DFT results

At the vdW-DF-cx level, Cs3Cl2Br (Immm, orthorhombic) (-3.6% strain applied along the [100] axis) shows an electron effective mass of 0.39 m₀.
According to PET-MAD-S 1.6 (machine-learned potential), TiWAl6 (C2/m, monoclinic) (remark: without LO-TO splitting) has a top zone-centre optical mode of 380 cm-1.
According to rev-vdW-DF2, Ga2AsBr (P-6m2, hexagonal) has a cell volume per atom of 31.4 A^3/atom.
At the revPBE+D3(BJ) level, Bi4S3Te3 (Immm) shows a density of states within about 0.2 eV of the Fermi energy of 0.628 states/eV per atom.
At the PBEsol level, HfTaMo2 (P4/mmm, tetragonal) shows a density of states within about 0.2 eV of the Fermi energy of 1.143 states/eV per atom, a mean Fermi velocity ⟨vF⟩ of 4.885 10⁵ m/s, a direction-averaged Drude plasma frequency of 7.723 eV, an ab-plane unscreened plasma frequency of 7.768 eV, an unscreened plasma frequency along c of 7.634 eV and an orientationally averaged ρλ figure of merit of 5.188 10⁻¹⁶ Ω m².
According to r2SCAN, LaScO3 (lanthanum scandate) (P3m1, trigonal) has an electron effective mass of 1.02 m₀.
According to PET-OMAD-S (machine-learned potential), ZrMoN2 (P-6m2, hexagonal) (-0.5% equibiaxial strain in (0001)) has a cell volume per atom of 12.4 A^3/atom.
According to PBEsol, TaCo4Al (P-3m1, trigonal) (moments aligned ferromagnetically) has a density of states within about 0.4 eV of the Fermi energy of 1.211 states/eV per atom, a spin polarisation of the electronic states near the Fermi level of -14.28 % and a largest atomic spin magnetic moment of 0.910 μB.
According to SevenNet-l3i5 (machine-learned potential), La2NiTiO6 (P4/mmm, tetragonal) has a lowest zone-centre optic mode frequency (negative when imaginary) of -102.6 cm-1.
According to PBEsol, Ca2BiTaO6 (I4/m) has a directionally averaged hole effective mass (harmonic mean) of 0.478 m₀.
According to r2SCAN, ordered Al0.25In0.75Sb (P-43m, cubic) has a cell volume per atom of 33.6 A^3/atom.
At the PBEsol level, Al4NPAs2 (R3m) shows a cell volume per atom of 18.9 A^3/atom.
At the MACE-MPA-0 (machine-learned potential) level, TlIn3SbBi3 (Amm2, orthorhombic) (-1.5% equibiaxial strain in (001)) shows a cell volume per atom of 30.7 A^3/atom.
According to r2SCAN, Hf7Nb2 (P-6m2, hexagonal) (remark: doubtful: it includes the strain energy of another functional's geometry) has a formation energy from the elements of 0.06 eV per atom.
At the PET-OMat-S (machine-learned potential) level, In4ScAlN6 (P3m1) (at 20 GPa) shows a lowest zone-centre optic mode frequency (negative when imaginary) of 41.03 cm-1.
According to PBEsol, PbZrO2Se (P4/mmm, tetragonal) has a directionally averaged hole effective mass (harmonic mean) of 0.169 m₀.
According to RPBE, AsTaO4 (Cmmm, orthorhombic) (at 4.5 GPa) has a calculated band-gap energy of 0.68 eV.
At the PET-OMAD-S (machine-learned potential) level, Ru2Rh (Cmcm, orthorhombic) (-3% equibiaxial strain in (100)) shows a strain energy of 51.37 meV atom⁻¹ and a mean in-plane normal stress in the tension-positive convention of -21.16 GPa.
At the PBE level, a sheet of As2Sb2SeTe5 shows a formation energy from the elements of -0.08 eV per atom.
At the PBE level, ordered In0.25Ga0.75N (P3m1, trigonal) shows a unit-cell parameter a of 3.305 Å, a cell length c of 21.67 Å, a crystal density of 6.158 g/cm³, an average nearest-neighbor distance of 1.985 Å, a shortest bond length from Ga to its first coordination sphere of 1.945 Å and a distance from Ga to its farthest first-shell neighbor of 2.008 Å.
According to r2SCAN, FePtNi6 (Cmcm, orthorhombic) has a net spin moment of 0.99 μ_B/atom.
At the PBE level, Zr2SnHfO8 (I-42m, tetragonal) (at the lattice parameters of Zr2SnGeO8) shows a second-order elastic constant C11 of 440.8 GPa, a second-order elastic constant C12 of 155.1 GPa, a second-order elastic constant C13 of 98.20 GPa, a second-order elastic constant C33 of 292.2 GPa and a second-order elastic constant C44 of 30.44 GPa.
At the PBEsol level, TaW3Si8 (Pmmm) (+1% biaxial strain in the (001) plane) shows a density of states within about 0.4 eV of the Fermi energy of 0.211 states/eV per atom, a strain energy of 3.978 meV atom⁻¹ and a mean in-plane normal stress in the tension-positive convention of 4.576 GPa.
According to BLYP, WTa (P2_1/m, monoclinic) has a density of states within about 0.2 eV of the Fermi energy of 0.776 states/eV per atom and a mean Fermi velocity ⟨vF⟩ of 5.433 10⁵ m/s.
At the PBE level, Ru2Cu5Al5 (R3) (-1% biaxial strain in the (0001) plane) shows a cell volume per atom of 13.4 A^3/atom.
At the r2SCAN level, Nb2Cr2CN (P4mm, tetragonal) (-2.25% equibiaxial strain in (001)) shows a unit-cell parameter a of 2.978 Å, a cell length c of 7.403 Å, a crystal density of 7.991 g/cm³, an average nearest-neighbor distance of 2.079 Å, a shortest bond length from N to its first coordination sphere of 2.037 Å and a distance from N to its farthest first-shell neighbor of 2.356 Å.
According to PBEsol, Co7PtPd6 (P4/mmm, tetragonal) has a cell volume per atom of 12.8 A^3/atom.
According to PBEsol, Cs4GaVAs4 (I222, orthorhombic) (-3.6% equibiaxial strain in (010)) has a cell volume per atom of 33.7 A^3/atom.
According to PBEsol, Ti2TaVC4 (C2/m) (-1.5% biaxial strain in the (001) plane) has a cell volume per atom of 9.7 A^3/atom.
According to r2SCAN, SiGeP2O (P2_1, monoclinic) has a directionally averaged hole effective mass (harmonic mean) of 0.764 m₀.
At the PBE level, TiTaAl6 (P4/mmm, tetragonal) shows an electronic DOS g(EF) of 0.266 states/eV per atom.
According to LDA, TaSi2 (tantalum disilicide) (I4/mmm, tetragonal) has a cell volume per atom of 14.3 A^3/atom. Experimentally, TaSi2 (P6422) has a volume of 14.47 Å³/atom (diffraction).